When Cu2O (Pn-3m) is measured, the ionisation energy is 5.15 eV (photoemission threshold). With DFT-HSE06, we obtain for the (112) surface of Cu2O (space group I41/amd) (ending in Cu over O, from the bulk band edges) an IP of 6.41 eV. With DFT-HSE06, we obtain for a (110)-oriented Zn4B6O13 surface (space group I-43m) (terminated by a half layer of B, with 2 O beneath, from the bulk band edges) an IP of 8.75 eV. Calculations on a (001)-oriented ZnMn2F6 surface (space group P42/mnm) (MnF2-terminated, with MnF2 beneath, from the bulk band edges) with r2SCAN+U yield an IP of 5.69 eV. Calculations on a (100)-oriented cubic KMnF3 surface (KF-terminated, with MnF2 beneath, from the bulk band edges) with DFT-HSE06 yield an IP of 5.27 eV. With r2SCAN+U, we obtain for the (102) surface of Zn2Fe(PO4)2·4H2O (space group P21/c) (ending in O over H, from the bulk band edges) an IP of 6.01 eV. With DFT-HSE06, we obtain for the (11-23) surface of YAB (YAl3(BO3)4) (terminated by 3 O, with B beneath, from the bulk band edges) an IP of 8.44 eV. In experiments on Ta3N5 (orthorhombic, Cmcm), the ionisation energy is 6.2 eV (nanostructure, UPS). With DFT-HSE06, we obtain for a (110)-oriented anosovite-type Ta3N5 surface (terminated by 2 N, with N beneath, from the bulk band edges) an IP of 6.27 eV. Calculations on a (111)-oriented Na2Ir(OH)6 surface (space group P-1) (terminated by 3 H, with 3 O beneath, from the bulk band edges) with DFT-HSE06 yield an IP of 4.20 eV. With DFT-HSE06, we obtain for a (101)-oriented chalcopyrite BeGeP2 surface (terminated by a half layer of P, with Be beneath, from the bulk band edges) an IP of 5.28 eV. Calculations on a (110)-oriented wurtzite-stannite Cu2ZnGeS4 surface (space group Pmn21) (ZnS-terminated, with CuS beneath, from the bulk band edges) with DFT-r2SCAN yield an IP of 4.90 eV. With DFT-HSE06, we obtain for a (100)-oriented BaYAgSe3 surface (space group P21/m) (Ag-terminated, with Se beneath, from the bulk band edges) an IP of 5.23 eV. With DFT-HSE06, we obtain for the (110) surface of NiV2O6 (space group C2/c) (ending in O (out of VO2) over VO (out of VO2) and O, from the bulk band edges) an IP of 9.52 eV.